DFT results

## cubic diamond (carbon)
hybrid DFT (HSE06) results
volume: 6 Å³/atom
measured: volume 5.67 Å³/atom (313 K, diffraction)

## TiRh3 (Pm-3m), +3% uniaxial strain along [001]
rMS-RPBEl results
volume: 14 Å³/atom
measured: unstrained TiRh3 (Pm-3m): volume 13.96 Å³/atom (diffraction)

## Mo2CSi (P63/mmc)
mBEEF results
volume: 13 Å³/atom

## InGa5Sb6 (P-4m2)
PET-MAD-S 1.6 (machine-learned potential) results
volume: 30 Å³/atom

## tetragonal LaAgO (P4/nmm)
hybrid DFT (HSE06) results
volume: 22 Å³/atom

## cubic VMnAl2 (F-43m), -3% uniaxial strain along [110]
DFT (r2SCAN) results
volume: 13 Å³/atom

## tetragonal LaAu2Zn2B (P4/mmm)
LAK results
volume: 19 Å³/atom

## rhombohedral CaAl2As2 (R-3m)
N12-SX results
volume: 23 Å³/atom

## monoclinic Cs2SnZn2Te4 (C2/m)
hybrid DFT (HSE06) results
volume: 37 Å³/atom

## rhombohedral Lu2AsBi (R-3m), -1.2% biaxial strain in the (0001) plane
DFT (PBEsol) results
volume: 25 Å³/atom

## A15 V3Al, +0.75% uniaxial strain along [110]
hybrid DFT (HSE06) results
remark: doubtful
volume: 14 Å³/atom

## tetragonal MnNi2AuN (P4/mmm)
r2SCAN+rVV10 results
volume: 11 Å³/atom

## Tl3SbSe3 (R3m)
DFT (r2SCAN) results
volume: 32 Å³/atom

## tetragonal KNaS (P4/nmm)
DFT (LDA) results
volume: 26 Å³/atom

## β-molybdenum monoboride (Cmcm), -0.8% biaxial strain in the (001) plane
DFT (r2SCAN) results
volume: 10 Å³/atom
measured: unstrained MoB (I41/amd): volume 10.23 Å³/atom (diffraction)

## monoclinic ScAlSe2O6F2 (Pm)
DFT (r2SCAN) results
volume: 13 Å³/atom